compound, symmetry, case, method, remark, result, measured
hexagonal CoIr, "P-6m2, No. 187", "m/n superlattice, m = 3, n = 3", WC, -, total magnetic moment per atom 0.82 μB/atom, -
WSe2, -, sheet, LDA, -, EA 3.69 eV, -
hexagonal MnNiSi, "P63/mmc, No. 194", -, LDA, -, total magnetic moment per atom 0.67 μB/atom, "MnNiSi (Pnma): saturation moment per atom 0.773 μB (300 K, at 20 kOe)"
InGaSSe, -, freestanding sheet, LDA, doubtful, E_vac − E_VBM 5.93 eV, -
tetragonal tin monoxide, -, -, PBE+D3(BJ), -, volume 17.5 Å³ per atom, volume 17.48 Å³/atom (diffraction)
H-phase Ti2AlC, -, -, GGA-PBE, -, volume 14.0 Å³ per atom, -
rhombohedral silver niobate, "R-3c, No. 167", -, PBE0@PBE, -, theoretical Eg 3.98 eV, AgNbO3 (phase not stated): band gap 2.8 eV (approximate)
CdZnSe2, P-4m2, -, GGA-PBEsol, -, volume 25.6 Å³ per atom, -
orthorhombic Fe4CoNiPt2, "Pmmm, No. 47", "m/n superlattice, m = 2, n = 2", SevenNet-l3i5 (machine-learned potential), -, volume 12.7 Å³ per atom, -
trigonal CoPdNi, "P3m1, No. 156", -, WC, -, theoretical Eg 0.00 eV, -
tetragonal Pb2CSn, "P-4m2, No. 115", -, GGA-PBEsol, -, ρ_calc 8.624 g cm⁻³; average nearest-neighbour interatomic distance 2.513 Å; lattice parameter along the a axis 3.582 Å; lattice constant c 8.180 Å; average nearest-neighbor distance around C (CN = 4) 2.274 Å, -
triclinic PtRuNi2Si2Ge2, "P1, No. 1", "m/n superlattice, m = 2, n = 2", PET-OMat-S (machine-learned potential), -, formation energy per atom -0.44 eV atom⁻¹, -